DFT results

Formula; Space group; Case; Theory; Remark; Result; observed
SiSSe; Cmmm; As replacing Se, sublattice concentration 1/16; HSE06+D3(BJ); doubtful; calculated maximum gap around the Fermi energy 1.778 eV; -
HgCs2I4; P2_1; Br replacing I (site 3 of 4), sublattice concentration 1/16; DSH; -; "calculated maximum gap around the Fermi energy 4.383 eV; calculated energy gap between occupied and unoccupied states 4.383 eV"; -
Sn2PbK2Se4; C2/m; -; evGW0@PBEsol; -; "calculated maximum gap around the Fermi energy 1.231 eV; calculated energy gap between occupied and unoccupied states 1.231 eV"; -
SnS2; Fd-3m; -; DD-RSH-CAM; -; "calculated maximum gap around the Fermi energy 2.536 eV; calculated energy gap between occupied and unoccupied states 2.536 eV"; SnS2 (2H polytype, hexagonal layered, P-3m1): band gap = 2.48 eV (single crystal, 0 K, FTIR optical absorption)
GeS2; P42/nmc; Si substituting for Ge, 1 in 8; evGW@r2SCAN; -; "calculated maximum gap around the Fermi energy 3.124 eV; calculated energy gap between occupied and unoccupied states 3.124 eV"; undoped GeS2 (phase not stated): band gap = 3.4 eV
GaIn6P7; Imm2; neutral Cu interstitial, 28 atoms per supercell; HSE; -; "calculated maximum gap around the Fermi energy 1.246 eV; calculated energy gap between occupied and unoccupied states 0.000 eV"; -
La5NO2S4; P-1; -; GGA-PBEsol; -; "calculated maximum gap around the Fermi energy 1.341 eV; calculated energy gap between occupied and unoccupied states 1.341 eV"; -
C2NH8Br; P21/m; -; optB88-vdW; -; "calculated maximum gap around the Fermi energy 4.870 eV; calculated energy gap between occupied and unoccupied states 4.870 eV"; -
ZnCs3H5; I4/mcm; Au replacing Zn, sublattice concentration 1/4; B3LYP; -; "calculated maximum gap around the Fermi energy 3.102 eV; calculated energy gap between occupied and unoccupied states 0.000 eV; total spin magnetic moment of the cell 1 μB; largest single-site spin moment (m_max) 0.292 μB"; -
MgGeN2; I-42d; -; DSH; -; "calculated maximum gap around the Fermi energy 4.626 eV; calculated energy gap between occupied and unoccupied states 4.626 eV"; MgGeN2 (Pna21): band gap = 4.28 eV (film, optical transmittance)
chalcopyrite GaAgS2; -; -; vdW-DF3-opt2; -; "calculated maximum gap around the Fermi energy 0.918 eV; calculated energy gap between occupied and unoccupied states 0.918 eV"; band gap = 2.73 eV
Ga5In2P2As5; P1; Al replacing In (next to 4 As), sublattice concentration 1/4; WC; -; "calculated maximum gap around the Fermi energy 0.569 eV; calculated energy gap between occupied and unoccupied states 0.569 eV"; -
PbBa2B6O12; R-3; -; r2SCAN+rVV10; -; "calculated maximum gap around the Fermi energy 4.460 eV; calculated energy gap between occupied and unoccupied states 4.460 eV"; -
ZrMnY2S6; R3; neutral antisite Zr on the Y sublattice (site 2 of 2), 30 atoms per supercell; HSE; -; "calculated maximum gap around the Fermi energy 1.260 eV; calculated energy gap between occupied and unoccupied states 0.904 eV; total spin magnetic moment of the cell 14 μB; largest single-site spin moment (m_max) 4.508 μB"; -
NiFeCs2C6N6; Fm-3m; -; HSE; -; "calculated maximum gap around the Fermi energy 5.234 eV; calculated energy gap between occupied and unoccupied states 5.234 eV; largest single-site spin moment (m_max) 1.728 μB"; -
TlNa2As; P2_1/m; neutral antisite Na on the Tl sublattice, 32 atoms per supercell; HISS+SOC; -; "calculated maximum gap around the Fermi energy 0.798 eV; calculated energy gap between occupied and unoccupied states 0.798 eV"; -
Al3InSc2N6; Pmm2; O replacing N (next to 4 Al and 2 In), sublattice concentration 1/24; GGA-PBEsol; -; "calculated maximum gap around the Fermi energy 1.339 eV; calculated energy gap between occupied and unoccupied states 0.000 eV"; -
ScAl2N3; P3m1; -; HSE; -; "calculated maximum gap around the Fermi energy 4.220 eV; calculated energy gap between occupied and unoccupied states 4.220 eV"; -
HgZn2SSe2; Cm; -; DFT-LDA; -; "calculated maximum gap around the Fermi energy 0.245 eV; calculated energy gap between occupied and unoccupied states 0.245 eV"; -
delafossite CuLaO2; R-3m; W replacing La, sublattice concentration 1/8; HSE; -; "calculated maximum gap around the Fermi energy 1.757 eV; calculated energy gap between occupied and unoccupied states 1.243 eV; total spin magnetic moment of the cell 3 μB; largest single-site spin moment (m_max) 1.805 μB"; -
TiCa2O4; Fddd; neutral Xe interstitial, 28 atoms per supercell; HLE16; -; "calculated maximum gap around the Fermi energy 3.722 eV; calculated energy gap between occupied and unoccupied states 3.722 eV"; -
SnSi3Ge4; Fmm2; neutral antisite Sn on the Ge sublattice (site 4 of 4), 32 atoms per supercell; r²SCAN; -; "calculated maximum gap around the Fermi energy 0.655 eV; calculated energy gap between occupied and unoccupied states 0.655 eV"; -
SnGe2Si5; Pmm2; C substituting for Ge (site 2 of 2), 1 in 8; HSE; -; "calculated maximum gap around the Fermi energy 0.575 eV; calculated energy gap between occupied and unoccupied states 0.575 eV"; -
Tl3AsSe3; R3m; -; HSE06@PBE; -; "calculated maximum gap around the Fermi energy 1.201 eV; calculated energy gap between occupied and unoccupied states 1.201 eV"; band gap = 1.3 eV
orthorhombic Ba2SiO4; Pnma; In substituting for Si, 1 in 4; r2SCAN+rVV10; -; "calculated maximum gap around the Fermi energy 2.878 eV; calculated energy gap between occupied and unoccupied states 0.249 eV"; -
Al3GaAs3Sb; Amm2; Sn replacing Al (next to 2 As and 2 Sb), sublattice concentration 1/12; HSE; -; "calculated maximum gap around the Fermi energy 0.809 eV; calculated energy gap between occupied and unoccupied states 0.000 eV"; -
ScNa3F6; P2_1/c; Ti replacing Sc, sublattice concentration 1/4; r²SCAN; -; "calculated maximum gap around the Fermi energy 5.528 eV; calculated energy gap between occupied and unoccupied states 1.040 eV"; -
MgO; Fm-3m; Te substituting for Mg, 1 in 27; GGA-PBEsol; doubtful; calculated maximum gap around the Fermi energy 2.146 eV; undoped MgO (Fm-3m): band gap = 7.8 eV (direct)
CuIrS2; P21/m; neutral Ir-on-S antisite (site 2 of 2), 32-atom cell; HSE; doubtful; calculated maximum gap around the Fermi energy 1.165 eV; -
Sr2SnO4; P42/ncm; Ta substituting for Sn, 1 in 4; HSE; -; "calculated maximum gap around the Fermi energy 4.312 eV; calculated energy gap between occupied and unoccupied states 0.000 eV"; undoped Sr2SnO4 (Cmce): optical gap = 4.6 eV (roughly, at an unstated temperature, by optical absorption)
MoI3; Pmmn; Se replacing I (site 2 of 4), sublattice concentration 1/24; RS-DDH; -; "calculated maximum gap around the Fermi energy 1.413 eV; calculated energy gap between occupied and unoccupied states 1.413 eV; total spin magnetic moment of the cell 1 μB"; -
Bi3InTe6; Cmc21; neutral H interstitial, 40-atom cell; optPBE-vdW; -; "calculated maximum gap around the Fermi energy 0.510 eV; calculated energy gap between occupied and unoccupied states 0.000 eV"; -